First-principles data

crystal & symmetry & system & theory & result & expt. \\
\hline
Ag7AuGa2Sb & Cm & - & DFT-PBEsol & volume 17 Å³/atom & - \\
D019 Mn3Sn & - & - & SevenNet-0 (machine-learned potential) & volume 14 Å³/atom & volume 15.77 Å³/atom (diffraction) \\
VW3 & Immm & -2.4% (010) biaxial strain & SevenNet-l3i5 (machine-learned potential) & energy relative to the unstrained cell 19.15 meV/atom; mean in-plane stress, positive in tension -8.481 GPa & - \\
LaYO3 & R-3 & +1.5% biaxial strain in the (11-20) plane & rev-vdW-DF2 & calculated smallest direct gap 4.358 eV & - \\
anatase TiO2 & - & -1% (001) biaxial strain & Buckingham (force field) & energy relative to the unstrained cell 3.083 meV/atom; mean in-plane stress, positive in tension -4.402 GPa & - \\
Cr4Al11 & P-1 & - & DFT-r2SCAN & net magnetic moment 0.3 μB/atom & - \\
Cr4PdAlS8 & F-43m & ↑↑↓↓ spin order & DFT (LDA) & net magnetic moment 0.0 μB/atom & - \\
CrPt6Bi & P4/mmm & - & DFT (LDA) & density of states within about 0.2 eV of the Fermi level 1.138 states/eV per atom; spin polarisation near the Fermi level 55.61 %; largest spin moment on one atom 2.759 μB & - \\
Ba5Mg & Cmmm & - & DFT-r2SCAN & transverse speed of sound in a polycrystal 1.364 km/s; elastic Debye temperature 117.8 K & - \\
Al2B2P3As & P3m1 & - & HISS+SOC & calculated band gap 1.0 eV & - \\
AuCu2GaS4 & I-42m & -1% (001) biaxial strain & DFT-r2SCAN & strain normal to the (001) plane 1.494 % & - \\
Hf8Ni & I4/mmm & constrained to the Ta8Ni lattice & DFT-r2SCAN & density of states within about 0.2 eV of the Fermi level 1.193 states/eV per atom & - \\